Computed values

SrLaAgTe3 [P21/m] | r2SCAN+rVV10 shifted to the HSE06 gap | refractive index n for 589 nm light polarised at 8° to the c axis 3.10 | refractive index at 589 nm nearly parallel to a* 3.12 | index of refraction along b at a wavelength of 589 nm 3.17
KMnNpO6 [P312] | r2SCAN shifted to the HSE06 gap | ordinary refractive index at 589 nm 2.29 | refractive index n_c at 589 nm 1.92
RbK2PuO5 [Immm] | r2SCAN shifted to the HSE06 gap | refractive index along the a axis at 589 nm 2.02 | index of refraction along b at a wavelength of 589 nm 1.97 | refractive index n_c at 589 nm 1.99
Tl2MnBr3Cl [Immm] | r2SCAN+U+rVV10 shifted to the HSE06 gap | refractive index along the a axis at 589 nm 2.13 | index of refraction along b at a wavelength of 589 nm 2.13 | refractive index n_c at 589 nm 2.19
C16H13ClOS [Cc] | r2SCAN+rVV10 shifted to the HSE06 gap | index of refraction along b at a wavelength of 589 nm 1.63 | refractive index n for 589 nm light polarised at 16° to the c axis 1.95 | refractive index at 589 nm for light polarized at 15° to a 2.79
BiFeO3 [P4mm] | r2SCAN+U shifted to the HSE06 gap | ordinary refractive index at 589 nm 2.50 | refractive index n_c at 589 nm 2.44 [measured: BiFeO3 (R3c): refractive index 3.22 (at 600 nm, 298 K, polycrystalline film, graded-index model, spectroscopic ellipsometry); BiFeO3 (rhombohedral 3m perovskite, R3c): refractive index 2.836 (film, 47 nm, at 800 nm, in the basal plane, spectroscopic ellipsometry)]
Ca2Ti6O11N2 [Cm] | r2SCAN shifted to the HSE06 gap | refractive index at 589 nm for light polarized at 24° to a 2.26 | refractive index n for 589 nm light polarised at 34° to the c axis 2.42 | index of refraction along b at a wavelength of 589 nm 2.58
PbSe [Cm] | r2SCAN+rVV10 shifted to the HSE06 gap | refractive index at 589 nm for light polarized at 8° to a 4.21 | index of refraction along b at a wavelength of 589 nm 4.47 | refractive index (589 nm, nearly ⊥ ab plane) 4.83 [measured: PbSe (Fm-3m): refractive index 4.65 (at 1240 nm)]
C18H22N2O10 [P-1] | r2SCAN+rVV10 shifted to the HSE06 gap | n (λ = 589 nm, E at 44° to b) 1.52 | n (λ = 589 nm, E at 47° to b) 1.86 | refractive index at 589 nm for light polarized at 32° to a 2.09
C15H16ClCuN3O2 [P-1] | r2SCAN+rVV10 shifted to the HSE06 gap | refractive index at 589 nm nearly parallel to a* 1.58 | refractive index n for 589 nm light polarised at 37° to the c axis 1.95 | n (λ = 589 nm, E at 43° to b) 2.28
PbBi2Se2S2 [R-3m] | r2SCAN+rVV10 shifted to the HSE06 gap | ordinary refractive index at 589 nm 5.11 | refractive index n_c at 589 nm 4.30
Cs3(HSeO4)(SeO4) [P2_1/m] | r2SCAN shifted to the HSE06 gap | n(589 nm) for E ⊥ bc 1.61 | index of refraction along b at a wavelength of 589 nm 1.64 | refractive index n_c at 589 nm 1.66
CaLa2Ta2N6 [I4/mmm] | r2SCAN shifted to the HSE06 gap | ordinary refractive index at 589 nm 3.20 | refractive index n_c at 589 nm 3.12
WO2F [Pc] | r2SCAN+U shifted to the HSE06 gap | index of refraction along b at a wavelength of 589 nm 0.90 | refractive index n for 589 nm light polarised at 11° to the c axis 1.40 | refractive index at 589 nm for light polarized at 25° to a 1.65
SrB2O4 [Cc] | r2SCAN shifted to the HSE06 gap | refractive index at 589 nm for light polarized at 44° to a 1.65 | index of refraction along b at a wavelength of 589 nm 1.66 | refractive index n for 589 nm light polarised at 27° to the c axis 1.68 [measured: SrB2O4 (Pbcn): refractive index 1.65 (powder, at 589 nm, middle principal value, grain immersion)]
MgZrN2 [R-3m] | r2SCAN shifted to the HSE06 gap | ordinary refractive index at 589 nm 2.94 | refractive index n_c at 589 nm 2.69
ErMo2SbO9 [C2/c] | r2SCAN shifted to the HSE06 gap | refractive index n for 589 nm light polarised at 60° to the c axis 2.10 | index of refraction along b at a wavelength of 589 nm 2.11 | refractive index at 589 nm for light polarized at 26° to a 2.14
NpHBr6 [C2/m] | r2SCAN+rVV10 shifted to the HSE06 gap | index of refraction along b at a wavelength of 589 nm 2.05 | refractive index at 589 nm for light polarized at 32° to a 2.12 | refractive index n for 589 nm light polarised at 57° to the c axis 3.09
Rb3LaSm2Te6 [C2/m] | r2SCAN+rVV10 shifted to the HSE06 gap | refractive index at 589 nm normal to the ab plane 2.57 | index of refraction along b at a wavelength of 589 nm 2.85 | refractive index along the a axis at 589 nm 2.85
Ra2HgO2I2 [C2/m] | r2SCAN shifted to the HSE06 gap + SOC | index of refraction along b at a wavelength of 589 nm 2.06 | refractive index n for 589 nm light polarised at 50° to the c axis 2.07 | refractive index at 589 nm for light polarized at 16° to a 2.15
(C8H6O4)(C4H4N2) [P-1] | r2SCAN+rVV10 shifted to the HSE06 gap | refractive index at 589 nm for light polarized at 27° to a 1.52 | refractive index at 589 nm nearly normal to the ac plane 1.96 | refractive index n for 589 nm light polarised at 28° to the c axis 2.03
NaCoRuCl6 [C2] | r2SCAN+U shifted to the HSE06 gap | refractive index at 589 nm for light polarized at 18° to a 2.01 | index of refraction along b at a wavelength of 589 nm 2.16 | refractive index n for 589 nm light polarised at 19° to the c axis 2.28
ErNiO3 [P21/c] | r2SCAN+U shifted to the HSE06 gap | refractive index at 589 nm normal to the ab plane 2.28 | index of refraction along b at a wavelength of 589 nm 2.33 | refractive index along the a axis at 589 nm 2.47
Zn2HfCl8 [C2/m] | r2SCAN+rVV10 shifted to the HSE06 gap | index of refraction along b at a wavelength of 589 nm 1.77 | refractive index at 589 nm for light polarized at 17° to a 1.84 | refractive index n for 589 nm light polarised at 22° to the c axis 1.87